Li9NS3 in Pm-3m | DFT-HSE06 | lattice constant a: 5.464 Å; vs lab value: a = 5.515 Å
PtPd2Ni5Si4 in Pm, As substituting for Si (next to 5 Ni, 2 Pd and 2 Pt), 1 in 8 | DFT-r2SCAN | lattice constant a: 6.115 Å | unit cell dimension b: 3.485 Å | length of lattice vector c: 7.008 Å | average of the 9 shortest interatomic distances from the doping site: 2.502 Å | change in average atomic volume: 1.573 %
half-Heusler TiPtGe, W atom occupying a Ti lattice site, 1 in every 8 substituted | DFT-r2SCAN | lattice constant a: 5.957 Å | average of the 4 shortest interatomic distances from the doping site: 2.581 Å | change in average atomic volume: 0.479 %
ZnN6 in P1, C atom occupying a N lattice site (site 5 of 8), 1 in every 24 substituted | DFT-HSE06 | lattice constant a: 5.793 Å | unit cell dimension b: 6.264 Å | length of lattice vector c: 7.347 Å | average distance from the dopant site to its nearest neighbor: 1.186 Å | change in average atomic volume: 1.631 %
Zr4N3 in C2/m | DFT-r2SCAN | lattice constant a: 10.79 Å | unit cell dimension b: 3.260 Å | length of lattice vector c: 5.615 Å
TlHgAsS3 in Cmce, Au atom occupying a Hg lattice site, 1 in every 4 substituted | DFT-PBEsol | lattice constant a: 8.151 Å | unit cell dimension b: 8.899 Å | length of lattice vector c: 16.09 Å | average of the 4 shortest interatomic distances from the doping site: 2.481 Å | change in average atomic volume: -1.390 %
YZr2Ga in Cmcm | DFT-r2SCAN | lattice constant a: 4.312 Å | unit cell dimension b: 20.72 Å | length of lattice vector c: 4.243 Å | calculated density: 5.978 g/cm^3 | nearest-neighbor distance averaged over all atoms: 3.006 Å | separation of the closest pair of atoms: 2.982 Å
Ga2AlBAs4 in Cm | DFT-r2SCAN | lattice constant a: 12.76 Å | unit cell dimension b: 3.844 Å | length of lattice vector c: 6.728 Å
fergusonite YVO4, Pb atom occupying a vanadium lattice site, 1 in every 4 substituted | DFT-r2SCAN | lattice constant a: 7.309 Å | unit cell dimension b: 11.19 Å | length of lattice vector c: 5.159 Å | average of the 4 shortest interatomic distances from the doping site: 2.050 Å | change in average atomic volume: 4.556 %
KSrBi in P4/nmm | DFT-r2SCAN | lattice constant a: 5.687 Å | length of lattice vector c: 8.555 Å | calculated density: 4.029 g/cm^3 | nearest-neighbor distance averaged over all atoms: 3.427 Å | average distance from Sr to its 4 nearest neighbors: 3.373 Å
Fe4RhPd4 in I4/mmm | DFT-r2SCAN | lattice constant a: 7.863 Å | length of lattice vector c: 4.029 Å
HfPd3Al2 in P-3m1, In atom occupying a Pd lattice site (next to 7 Al, 1 Hf and 6 Pd), 1 in every 18 substituted | DFT-r2SCAN | lattice constant a: 4.444 Å | length of lattice vector c: 11.15 Å | average of the 14 shortest interatomic distances from the doping site: 2.926 Å | change in average atomic volume: 1.692 %
ZrNiCuAl in P-3m1, Cd atom occupying an Al lattice site (next to 6 Ni), 1 in every 8 substituted | DFT-r2SCAN | lattice constant a: 4.168 Å | length of lattice vector c: 8.006 Å | average of the 6 shortest interatomic distances from the doping site: 2.587 Å | change in average atomic volume: 1.165 %
AgSi2P3 in Cm | DFT-r2SCAN | lattice constant a: 6.674 Å | unit cell dimension b: 11.32 Å | length of lattice vector c: 3.694 Å | calculated density: 3.669 g/cm^3 | nearest-neighbor distance averaged over all atoms: 2.263 Å | average distance from Ag to its 4 nearest neighbors: 2.474 Å
Li2PtH6 in Fm-3m | DFT-HSE06 | lattice constant a: 6.676 Å | calculated density: 4.799 g/cm^3 | nearest-neighbor distance averaged over all atoms: 1.792 Å | separation of the closest pair of atoms: 1.629 Å; vs lab value: a = 6.768 Å (295 K, powder X-ray diffraction)
Hf2Ti3N4 in P-3m1, C atom occupying a N lattice site (site 2 of 2), 1 in every 16 substituted | DFT-r2SCAN | lattice constant a: 3.101 Å | length of lattice vector c: 12.44 Å | average of the 6 shortest interatomic distances from the doping site: 2.178 Å | change in average atomic volume: 0.378 %
Zr4RhGa in I422 | DFT-r2SCAN | lattice constant a: 6.679 Å | length of lattice vector c: 5.356 Å | calculated density: 7.471 g/cm^3 | nearest-neighbor distance averaged over all atoms: 2.791 Å | separation of the closest pair of atoms: 2.678 Å
LuVO4 in P2/c | DFT-PBEsol | lattice constant a: 4.852 Å | unit cell dimension b: 5.273 Å | length of lattice vector c: 5.102 Å | calculated density: 7.431 g/cm^3 | nearest-neighbor distance averaged over all atoms: 1.844 Å | angle β between the conventional lattice vectors a and c: 96.95 deg; vs lab value: LuVO4 (zircon-type, I41/amd): density 6.266 g/cm³ (single crystal, 296 K, X-ray density, single-crystal X-ray diffraction)
Ti4VIr3 in I4/mmm | DFT-r2SCAN | lattice constant a: 4.355 Å | length of lattice vector c: 12.37 Å | calculated density: 11.60 g/cm^3 | nearest-neighbor distance averaged over all atoms: 2.657 Å | separation of the closest pair of atoms: 2.646 Å
Ta12V in R-3m | DFT-r2SCAN | lattice constant a: 5.397 Å | length of lattice vector c: 28.08 Å
W3Ga in Pm-3n, Pb atom occupying a Ga lattice site, 1 in every 8 substituted | DFT-r2SCAN | lattice constant a: 4.999 Å | average of the 12 shortest interatomic distances from the doping site: 2.869 Å | change in average atomic volume: 1.624 %
stibnite Sb2S3 in Pnma, Co substituting for Sb (5-fold site), 1 in 16 | r²SCAN+rVV10 | lattice constant a: 11.46 Å | unit cell dimension b: 3.801 Å | length of lattice vector c: 11.20 Å | average of the 5 shortest interatomic distances from the doping site: 2.266 Å | change in average atomic volume: -1.127 %
Ti4InGeN2 in P-6m2, O atom occupying a N lattice site, 1 in every 8 substituted | DFT-r2SCAN | lattice constant a: 3.050 Å | length of lattice vector c: 13.44 Å | average of the 6 shortest interatomic distances from the doping site: 2.129 Å | change in average atomic volume: 0.050 %
La5SnTe4 in I4/m, Lu substituting for La (next to 1 Sn and 5 Te), 1 in 15 | DFT-r2SCAN | lattice constant a: 10.28 Å | length of lattice vector c: 6.486 Å | average of the 6 shortest interatomic distances from the doping site: 3.112 Å | change in average atomic volume: -1.353 %
La3O4At in P4/mmm | DFT-r2SCAN | lattice constant a: 4.158 Å | length of lattice vector c: 9.924 Å
In5Al2Sb7 in P1, Sn substituting for In (site 1 of 3), 1 in 10 | DFT-r2SCAN | lattice constant a: 6.468 Å | unit cell dimension b: 7.933 Å | length of lattice vector c: 10.24 Å | average of the 4 shortest interatomic distances from the doping site: 2.886 Å | change in average atomic volume: 1.299 %
IrPt3Sb8 in R-3 | DFT-r2SCAN | lattice constant a: 9.162 Å | length of lattice vector c: 11.28 Å | calculated density: 10.64 g/cm^3 | nearest-neighbor distance averaged over all atoms: 2.666 Å | separation of the closest pair of atoms: 2.651 Å
Mg2CdZn2Te5 in I-4m2, Ag atom occupying a Mg lattice site, 1 in every 10 substituted | DFT-r2SCAN | lattice constant a: 4.456 Å | length of lattice vector c: 32.05 Å | average of the 4 shortest interatomic distances from the doping site: 2.782 Å | change in average atomic volume: -0.282 %
Sc2Ni2In, thin (100)-oriented layer, film thickness ~7 Å, plane indexed on the ordered lattice | DFT-PBEsol | lattice constant a: 3.307 Å | unit cell dimension b: 7.066 Å | nearest-neighbor distance averaged over all atoms: 2.541 Å | separation of the outermost nuclei along the surface normal: 5.637 Å
Na2CdPbO4 in P2/m, Al atom occupying a Pb lattice site, 1 in every 4 substituted | DFT-r2SCAN | lattice constant a: 5.714 Å | unit cell dimension b: 3.251 Å | length of lattice vector c: 5.764 Å | average of the 6 shortest interatomic distances from the doping site: 1.987 Å | change in average atomic volume: -3.746 %
LiFeCl4 in I-4, Pb atom occupying a Li lattice site, 1 in every 5 substituted | DFT-r2SCAN | lattice constant a: 5.543 Å | length of lattice vector c: 10.75 Å | average of the 4 shortest interatomic distances from the doping site: 2.783 Å | change in average atomic volume: 4.336 %
Ca2Bi2O7 in Imma | DFT-r2SCAN | lattice constant a: 7.655 Å | unit cell dimension b: 10.63 Å | length of lattice vector c: 7.643 Å